First-principles data

Ti4NbGa3 (I4/mmm) by DFT (PBEsol) → formation energy from the elements -0.45 eV atom⁻¹
Pd8SbP2 (C2/m), +1.5% biaxial strain in the (100) plane, other dimensions held by r2SCAN meta-GGA → avg. NN distance rNN 2.431 angstrom, shortest bond length from Pd to its first coordination sphere 2.375 angstrom, longest Pd–neighbour distance in the first coordination sphere 2.512 angstrom
MgZrF6 (P4/mmm), +0.8% biaxial strain in the (001) plane by PBE0 → V/N 17.1 Å^3/atom
CdSiN2 (P-6m2), on the lattice of ZnSiN2 by rev-vdW-DF2 → N(E) within ~0.2 eV of EF 0.344 states/eV per atom, average electron speed at the Fermi level 5.505 10⁵ m/s
CuNbPd₆ (Amm2), +3% (010) biaxial strain, out-of-plane dimension fixed by PET-OMAD-S (machine-learned potential) → energy relative to the unstrained structure 32.04 meV atom⁻¹, direction-averaged in-plane stress σip (positive for tension) 10.82 GPa
IrNi₂Si₄V₂ (P3m1) by PBEsol+DMFT → largest local d moment surviving at long times in the paramagnet 0.804 μB, largest unscreened (instantaneous) d-shell local moment 2.089 μB, quasiparticle mass enhancement 1.605
C₁₄H₁₆Ag₂N₆O₈ (P1̄), at 4 gigapascals by r²SCAN+D3(BJ) → V/N 8.4 Å^3/atom [measured: C14H16Ag2N6O8 (P-1) at ambient pressure: volume = 9.93 Å³/atom (173 K, diffraction)]
CoNiRuSi₆ (Imm2) by DFT-LDA → calculated E_gap 0.00 eV